{"compound": "Cu2GaAlO4", "space_group": "P-3m1", "system": "-0.8% biaxial strain in the (0001) plane", "method": "optB88-vdW", "remark": "doubtful", "harmonic mean of the directional hole effective masses [m0]": 2.879}
{"compound": "Fe3MnNiPd3", "space_group": "Pmm2, No. 25", "system": "(001) biaxial strain, ε = +1.6%", "method": "r²SCAN", "a-axis length [Å]": 2.767, "b [Å]": 3.697, "cell parameter along the c axis [Å]": 10.71, "density [g/cm^3]": 9.099, "average nearest-neighbor distance [Å]": 2.614, "shortest Ni–neighbor distance in the first coordination shell [Å]": 2.566}
{"compound": "CoIn2Mg2PdZr2", "space_group": "P-4m2, No. 115", "method": "PBEsol", "ΔE_f [eV/atom]": -0.27}
{"compound": "W3Sn", "space_group": "Pm-3n", "method": "MACE-MPA-0 (machine-learned potential)", "ΔE_f [eV/atom]": 0.37}
{"compound": "Pb2SiGe2", "space_group": "Cm", "system": "+2% uniaxial strain along [100], other dimensions held", "method": "r²SCAN", "energy difference ΔE with respect to the unstrained lattice [meV atom⁻¹]": 2.954, "axial stress under uniaxial loading (tensile positive) [GPa]": 1.763}
{"compound": "bismuth oxide iodide", "system": "2D form, biaxially strained in plane by +2.25%", "method": "LDA", "CBM depth below vacuum [eV]": 5.23}
{"compound": "CsGaTe2", "space_group": "Ama2, No. 40", "method": "HSE06", "a-axis length [Å]": 6.848, "b [Å]": 14.05, "cell parameter along the c axis [Å]": 8.042, "density [g/cm^3]": 3.929, "average nearest-neighbor distance [Å]": 2.947}
{"compound": "orthorhombic iron tetraboride", "method": "r²SCAN", "V/N [Å3/atom]": 7.1, "experiment": "volume = 7.28 Å³/atom (diffraction)"}
{"compound": "CuMo14Nb", "space_group": "Cmmm, No. 65", "system": "at p = 4 GPa", "method": "r²SCAN", "longest Mo–X distance (X = first-shell neighbor) [Å]": 3.184, "change in cell volume [%]": -1.492}
{"compound": "FeNb2Ta3", "space_group": "Cmmm, No. 65", "system": "without spin polarization", "method": "r²SCAN", "a-axis length [Å]": 4.521, "b [Å]": 13.77, "cell parameter along the c axis [Å]": 3.214, "density [g/cm^3]": 13.02, "average nearest-neighbor distance [Å]": 2.739}
{"compound": "Fe7Al2", "space_group": "P-3m1", "system": "at 2.5 GPa", "method": "PBEsol+DMFT", "long-time d-shell moment in the paramagnet (maximum over sites) [μ_B]": 2.196, "largest instantaneous d-shell magnetic moment [μ_B]": 2.524}
{"compound": "C16H48Ge4Al2P2", "space_group": "P-1, No. 2", "method": "rVV10", "ΔE_f [eV/atom]": -0.20}
{"compound": "CoMoTi3V3", "space_group": "Fmm2, No. 42", "method": "MACE-MPA-0 (machine-learned potential)", "ΔE_f [eV/atom]": -0.05}
{"compound": "AgGaTi", "space_group": "P63/mmc, No. 194", "system": "+1.5% biaxial (0001) strain at constant perpendicular cell length", "method": "r²SCAN", "remark": "doubtful", "energy difference ΔE with respect to the unstrained lattice [meV atom⁻¹]": 6.843}
{"compound": "BrCd2Cl3O4Pb4", "space_group": "P1, No. 1", "system": "(010) biaxial strain, ε = +1.5%", "method": "rVV10", "V/N [Å3/atom]": 22.9}
{"compound": "GeS7Sb4", "space_group": "P-3m1, No. 164", "system": "(0001) biaxial strain, ε = +1.5%", "method": "HSE06", "calculated minimum direct band gap [eV]": 0.775}
{"compound": "MoPt3Si5", "space_group": "P3m1, No. 156", "method": "PET-OMat-S (machine-learned potential)", "stiffness matrix element C44 [GPa]": 21.22, "VRH Poisson's ratio": 0.424, "longitudinal sound velocity v_l (polycrystalline) [km/s]": 4.479, "transverse acoustic velocity v_T in polycrystalline form [km/s]": 1.623, "Debye temperature Θ_D from the average sound velocity [K]": 215.2}
{"compound": "Ti2WMoCo8", "space_group": "P3m1", "system": "at 6 GPa", "method": "PBEsol", "change in cell volume [%]": -2.292}
{"compound": "Ag2F6Mn", "space_group": "C2/m, No. 12", "method": "PBEsol", "min. optical phonon freq. at Γ (imag. as negative) [cm⁻¹]": 16.95}
{"compound": "ordered Mg0.75Cd0.25F2", "space_group": "Cmmm, No. 65", "system": "(100) biaxial strain, ε = -1.5%", "method": "r²SCAN", "remark": "doubtful", "harmonic mean of the directional hole effective masses [m0]": 1.569}
{"compound": "C7H8N4Te", "space_group": "P21, No. 4", "method": "LDA", "effective mass of electrons [m0]": 4.65}
{"compound": "Hf3NbO8", "space_group": "Cmmm, No. 65", "method": "PBEsol", "V/N [Å3/atom]": 10.6}
{"compound": "Ag5In4Ni", "space_group": "C2/m, No. 12", "system": "+2.4% biaxial (001) strain at constant perpendicular cell length", "method": "r²SCAN", "remark": "doubtful", "energy difference ΔE with respect to the unstrained lattice [meV atom⁻¹]": 10.76}
{"compound": "Rh6CuNiAl4", "space_group": "I4/mmm", "system": "-1.2% biaxial strain in the (001) plane", "method": "PET-OMat-S (machine-learned potential)", "V/N [Å3/atom]": 13.2}